DFT results

1. monoclinic ordered In2S0.5Se0.5 (#12): r²SCAN+SOC mean atomic volume 26.5 Å³/atom
2. monoclinic ordered Pb2ZnSe1.5Te1.5 (#8): LDA mean atomic volume 28.5 Å³/atom
3. rhombohedral ordered Si0.5Ge0.1Sn0.4 (#160), at a pressure of 2 GPa: GGA-PBEsol mean atomic volume 25.0 Å³/atom
4. tetragonal PdCs2H2 (#139): LDA mean atomic volume 23.5 Å³/atom
5. cubic NiIrSrBaO6 (#216): MACE-MPA-0 (machine-learned potential) mean atomic volume 13.2 Å³/atom
6. orthorhombic Zr3Mg (#25): GGA-PBEsol mean atomic volume 22.0 Å³/atom
7. orthorhombic SnCsH (#40): BLYP mean atomic volume 38.2 Å³/atom
8. rhombohedral Sr4N2HCl (#166): r²SCAN mean atomic volume 21.4 Å³/atom
9. BeAlB (F-43m): r²SCAN mean atomic volume 10.1 Å³/atom
10. α-VSr2O4 (#139): r²SCAN+D3(BJ)-ATM mean atomic volume 13.0 Å³/atom; vs lab value: volume 13.22 Å³/atom (diffraction)
11. gamma-Ge3N4 (Fd-3m), -1% uniaxial strain along [001]: HSE mean atomic volume 9.8 Å³/atom
12. orthorhombic AgKCsF5 (#47): LDA mean atomic volume 17.9 Å³/atom
13. orthorhombic AlGaYLa (#38): r²SCAN mean atomic volume 27.0 Å³/atom
14. B2 ruthenium aluminide: r²SCAN mean atomic volume 13.3 Å³/atom; vs lab value: volume 13.39 Å³/atom (diffraction)
15. Ti2V2Au (I4/mmm): MACE-MPA-0 (machine-learned potential) mean atomic volume 15.5 Å³/atom
16. cubic InCu4Sc (#216): PET-OMAD-S (machine-learned potential) mean atomic volume 14.1 Å³/atom
17. W2RhNi (Pmm2): r²SCAN+rVV10 mean atomic volume 13.8 Å³/atom
18. monoclinic ordered Hg0.4Zn0.6S0.6Te0.4 (#8): GGA-PBEsol mean atomic volume 24.6 Å³/atom
19. monoclinic HfK2Cl2I4 (#12), uniaxially strained by +2.4% along [001]: GGA-PBEsol mean atomic volume 36.2 Å³/atom
20. orthorhombic zirconium germanate (#65): rigid-ion Morse (force field) mean atomic volume 11.1 Å³/atom; vs lab value: ZrGeO4 (I41/a): volume 10.41 Å³/atom (diffraction)
21. cubic Ag3Ga (#221): rSCAN mean atomic volume 16.9 Å³/atom
22. orthorhombic In2PtCa (#63): HSE mean atomic volume 22.8 Å³/atom
23. tetragonal ordered Cd0.5Hg0.5S (#115), at a pressure of 2 GPa: r²SCAN-L mean atomic volume 25.3 Å³/atom
24. rhombohedral ordered InP0.25Sb0.75 (#160), -3% equibiaxial strain in (0001): r²SCAN mean atomic volume 31.4 Å³/atom